Simulation summary

* Mo2Co5Rh (Amm2), +2% biaxial strain in the (010) plane: PET-OMat-S (machine-learned potential) atomic volume 12.3 Å³ per atom
* AgSc₃As₂Te₂ (P4̄m2, #115), constrained to the AgIn₃As₂Te₂ lattice: r²SCAN computed bandgap energy 0.81 eV
* HfMnAuRh (F-43m), on the lattice of HfMnIrRh: WC electronic DOS in a window of about ±0.2 eV centered on the Fermi energy 0.738 states/eV per atom, average Fermi velocity 5.107 10⁵ m/s, spin polarisation in the vicinity of the Fermi level -22.16 %, largest atomic spin magnetic moment 3.755 Bohr magnetons
* Mn₄FePtNi₄ (P4mm, #99), (001) in-plane biaxial strain of +0.8%: HSE06 atomic volume 13.3 Å³ per atom
* Nb₅Cr (Cmmm, #65), (001) in-plane biaxial strain of -2%: r²SCAN electronic DOS in a window of about ±0.2 eV centered on the Fermi energy 1.139 states/eV per atom, strain energy per atom 12.34 meV atom⁻¹, average in-plane normal stress (+ tensile, − compressive) -5.856 GPa
* YRu (Pm-3m), -2.25% uniaxial strain along [111], other dimensions held: MN12-SX computed bandgap energy 0.00 eV
* ZrNiAs (Cmcm, #63), (001) in-plane biaxial strain of +0.8%: PBEsol+DMFT computed bandgap energy 0.00 eV
* Mg2SiO4 (P-3m1), -2.4% biaxial strain in the (0001) plane: r2SCANh computed minimum direct band gap 6.734 eV [measured: unstrained Mg2SiO4 (forsterite, Pnma): band gap 8.8 eV (298 K, approximate value)]
* MgZn₅S₄Te₂ (R3, #146): GGA-PBEsol atomic volume 22.6 Å³ per atom
* PuSb (Fm-3m), +2.25% biaxial strain in the (001) plane: mBEEF electronic DOS in a window of about ±0.2 eV centered on the Fermi energy 3.300 states/eV per atom, average Fermi velocity 0.804 10⁵ m/s, spin polarisation in the vicinity of the Fermi level 95.70 %, largest atomic spin magnetic moment 5.212 Bohr magnetons, strain energy per atom 13.24 meV atom⁻¹, average in-plane normal stress (+ tensile, − compressive) 2.936 GPa [measured: unstrained PuSb (Fm-3m): ordered moment 0.63 μB (for Pu)]
* MoAu₃ (I4/mmm, #139): r²SCAN electronic DOS in a window of about ±0.2 eV centered on the Fermi energy 0.708 states/eV per atom, average Fermi velocity 3.171 10⁵ m/s, spin polarisation in the vicinity of the Fermi level 27.44 %, largest atomic spin magnetic moment 2.192 Bohr magnetons
* W₄Al₃ (I4/mmm, #139): PET-OMAD-S (machine-learned potential) bulk modulus K 200 GPa
* K3Na2Br5 (I4/mmm): GW (G₀W₀@r2SCAN) computed bandgap energy 6.60 eV
* ZrTiN₂H₂ (P4mm, #99): GGA-PBEsol atomic volume 10.3 Å³ per atom
* TiNb₃Ga₄ (Pmm2, #25): r²SCAN computed bandgap energy 0.00 eV
* Sc₄CP₂ (I4/mmm, #139): WC atomic volume 17.4 Å³ per atom
* LaCoAs (I4₁md, #109): HSE06 (remark: doubtful: a missing or small moment may come from starting with too little spin, or none; without LO-TO splitting) top zone-centre optical mode 269 cm-1
* Sc₅PSe₄ (I4/m, #87), -0.8% uniaxial strain parallel to [100]: r²SCAN electronic DOS in a window of about ±0.2 eV centered on the Fermi energy 0.468 states/eV per atom, strain energy per atom 0.621 meV atom⁻¹, tension-positive uniaxial stress -1.150 GPa
* SrPb₂N₂ (P3̄m1, #164): HSEsol computed bandgap energy 1.11 eV
* C10H8Br2Cl2N2Pd (P-1): rVV10 atomic volume 13.7 Å³ per atom [measured: volume 14.00 Å³/atom (150 K, diffraction)]
* Sc2Pt6B (Fm-3m): r²SCAN (remark: doubtful: the cell is unstable against strain in DFT) elastic constant C11 251.5 GPa, elastic constant C12 197.0 GPa, elastic constant C44 -78.94 GPa
* InTe₂ (Pa3̄, #205): LDA electronic DOS in a window of about ±0.4 eV centered on the Fermi energy 0.500 states/eV per atom
* NbCu₂CoAl₂ (Pmma, #51), -1% uniaxial strain parallel to [010]: r²SCAN atomic volume 13.0 Å³ per atom
* MnCo₄Ga₃ (Pmmm, #47): r²SCAN (remark: doubtful) formation energy per atom -0.24 eV per atom